La2TiFeO6 (P4/mmm), on the lattice of La2TiScO6 / revPBE / electronic density of states near the Fermi level (within about 0.2 eV): 0.363 states/eV per atom / spin polarization around the Fermi energy: -40.11 % / maximum spin magnetic moment on a single atom: 3.046 μB
monoclinic Cr3Se4, +2% uniaxial strain parallel to [010] / MS2 / electronic density of states near the Fermi level (within about 0.2 eV): 0.263 states/eV per atom / spin polarization around the Fermi energy: 83.35 % / maximum spin magnetic moment on a single atom: 3.491 μB / strain energy: 2.502 meV/atom / uniaxial stress σ (positive in tension): 2.085 GPa [measured: unstrained Cr3Se4 (C2/m): ordered moment 3 μB (for Cr, 4.2 K, Cr II site)]
PtAl2 (platinum dialuminide) (I4/mmm), biaxial ε∥ = -2%, (001) plane / EAM (force field) (remark: without LO-TO splitting) / maximum zone-center phonon frequency (no LO-TO splitting): 282 cm-1
rock-salt RbH (Fm-3m), -3% biaxial strain in the (001) plane / mBJ / me*: 0.60 m_e
InGa3B4O12 (R32) / RPBE (remark: doubtful) / hole effective mass mh* harmonically averaged over directions: 3.703 m_e
Al12P6BiSb4As (Cm) / MACE-MPA-0 (machine-learned potential) / volume: 24.4 Å³ per atom
Na3AlP2 (C2/c) / DFT (r2SCAN) / volume: 22.2 Å³ per atom [measured: Na3AlP2 (Ibam): volume 22.63 Å³/atom (diffraction)]
RuCoAl2 (Fm-3m) / DFT (PBE) / formation energy per atom: -0.64 eV atom⁻¹
orthorhombic CaCl2 (Pnnm), -1.2% biaxial strain in the (010) plane / DFT (LDA) (remark: doubtful: the cell may not be fully relaxed) / theoretical Eg^dir: 5.053 eV [measured: unstrained CaCl2 (Pnnm): band gap 10.5 eV (single crystal, XPS and quantum yield)]
TiN (P63/mmc) / HSE06+SOC / theoretical energy gap: 0.00 eV [measured: TiN (phase not stated): band gap 0 eV (metallic, no gap)]
MnFePd3Ni3 (P4mm) / WC / magnetization M: 1.19 μB per atom
WTiSi2 (Pmc21), -2% uniaxial strain parallel to [001] / DFT (PBEsol) / volume: 14.1 Å³ per atom
NaScSi2O6 (C2/c) / SCAN / theoretical Eg^dir: 5.912 eV
NaPb3 (Pm-3m) / DFT (PBEsol) / volume: 28.5 Å³ per atom [measured: volume 29.13 Å³/atom (diffraction)]
TlBiI4 (Cmmm) / revPBE+D3(BJ) / me*: 0.30 m_e
NaMgAs (P4/nmm), ε = +1.5% along [001], all other strain components zero / HSE06@PBE / theoretical energy gap: 1.55 eV